| Formula | Space group | System | Method | Remark | Result | measured |
|---|---|---|---|---|---|---|
| TiP-type zirconium monoarsenide | - | P63/mmc before relaxation | PBEsol | - | volume per atom 19.8 A^3/atom | volume = 20.16 Å³/atom (diffraction) |
| RuCo | Pm-3m, no. 221 | - | PBE | - | total magnetic moment per atom 0.78 μB per atom | - |
| hexagonal gallium nitride | - | +2.4% biaxial strain parallel to (11-20), zero out-of-plane strain | PBE | without LO-TO splitting | highest-frequency Γ mode without LO–TO splitting 610 cm-1 | unstrained GaN (P63mc): highest zone-centre phonon = 692 cm⁻¹ (300 K, inelastic x-ray scattering) |
| HgCdC2O6 | R-3 | - | PET-OMat-S+D3(BJ) (machine-learned potential) | - | volume per atom 12.2 A^3/atom | - |
| NbSiC2 | P63mc | - | PBEsol | - | formation enthalpy 0.14 eV/atom | - |
| V | Im-3m | - | MACE-MPA-0 (machine-learned potential) | - | v_L (polycrystal) 5.758 km/s; speed of sound (shear waves, polycrystal) 1.780 km/s; elastic Debye temperature θ_D 255.3 K | longitudinal speed of sound = 6023 m/s (293 K), transverse speed of sound = 2.87 km/s (cubic, 0 K), Debye temperature = 380 K (low-temperature value) |
| CaF2-type cobalt disilicide | - | +1% (001) biaxial strain | RPBE | without LO-TO splitting | highest-frequency Γ mode without LO–TO splitting 327 cm-1 | - |
| In2Al2P3Sb | Cmm2, no. 35 | Cmm2-ordered | HSE06@PBE | - | computed energy band gap 1.01 eV | - |
| cubic rhenium trioxide | - | - | PBEsol | - | a 3.768 Å; crystallographic density D_x 7.272 g/cm³; average nearest-neighbor distance ⟨d_NN⟩ 1.884 Å; distance from oxygen to the closest atom in its first coordination shell 1.884 Å; d_max from O to its first coordination shell 1.884 Å | a = 3.734 Å (simple cubic), density = 7.43 g/cm³ |
| SiO2 | P6422 | - | PBE0@PBE | - | computed energy band gap 8.29 eV | SiO2 (quartz, P3121): band gap = 9.0 eV (approximate) |
| willemite-II Si3N4 | I-43d | at 4 GPa | PBEsol | - | a 6.425 Å; crystallographic density D_x 3.514 g/cm³; average nearest-neighbor distance ⟨d_NN⟩ 1.740 Å; distance from nitrogen to the closest atom in its first coordination shell 1.740 Å; d_max from N to its first coordination shell 1.740 Å; ΔV/V_0 -1.488 % | Si3N4 (phase not stated) at ambient pressure: density = 3.1 g/cm³ (bulk) |
| NiAs-type SnCu | - | [0001] axis strained uniaxially by -0.5% | PET-MAD-S 1.6 (machine-learned potential) | - | volume per atom 18.6 A^3/atom | unstrained SnCu (P63/mmc): volume = 19.33 Å³/atom (diffraction) |
| La2AlInGeSi | Imm2 | +0.75% uniaxial strain along [100] | PBEsol | - | a 4.339 Å; length of lattice vector b 4.387 Å; unit cell dimension c 15.01 Å; crystallographic density D_x 6.049 g/cm³; average nearest-neighbor distance ⟨d_NN⟩ 2.721 Å; distance from aluminum to the closest atom in its first coordination shell 2.439 Å | - |
| Hf2CN | P4/mmm | - | PBE | - | bulk modulus B_0 251 GPa | - |
| potassium pertechnetate (KTcO4) | I4_1/a, no. 88 | at 3 gigapascals | BLYP | doubtful | hole effective mass (harmonic mean over directions) 3.785 m_e | - |
| Ni4AuAgSn4 | Pm, no. 6 | - | LDA | - | formation enthalpy -0.24 eV/atom | - |
| SiGe | C2/m, no. 12 | -0.75% (100) biaxial strain | PBE | - | a 13.18 Å; length of lattice vector b 3.940 Å; unit cell dimension c 11.14 Å; crystallographic density D_x 3.829 g/cm³; average nearest-neighbor distance ⟨d_NN⟩ 2.395 Å; distance from silicon to the closest atom in its first coordination shell 2.364 Å | - |
| iron disulfide (FeS2) | Pnnm, no. 58 | using the FeSe2 cell parameters | PBEsol | doubtful | hole effective mass (harmonic mean over directions) 1.732 m_e | - |
| InGa2Al2As5 | Cm | -2% uniaxial strain along [010] | PBEsol | - | hole effective mass (harmonic mean over directions) 0.094 m_e; strain-induced change in total energy 3.103 meV atom⁻¹; axial stress under uniaxial loading (tensile positive) -2.048 GPa | - |
| MgZn2S3 | P3m1, no. 156 | - | PBEsol | - | computed direct band gap 2.236 eV | - |
| Sr2ZrSnO6 | C2/m, no. 12 | - | PBEsol | - | volume per atom 13.8 A^3/atom | - |
| Ga8P3NAs4 | R3m, no. 160 | +1.5% (0001) biaxial strain | HSE06 | doubtful: it includes the strain energy of another functional's geometry | strain-induced change in total energy 1.791 meV atom⁻¹ | - |
| Hg2InVAs4 | I-4, no. 82 | - | PET-OMAD-S (machine-learned potential) | without LO-TO splitting | highest-frequency Γ mode without LO–TO splitting 324 cm-1 | - |
| Ge2Si3 | C2/m | - | PBEsol | - | volume per atom 21.2 A^3/atom | - |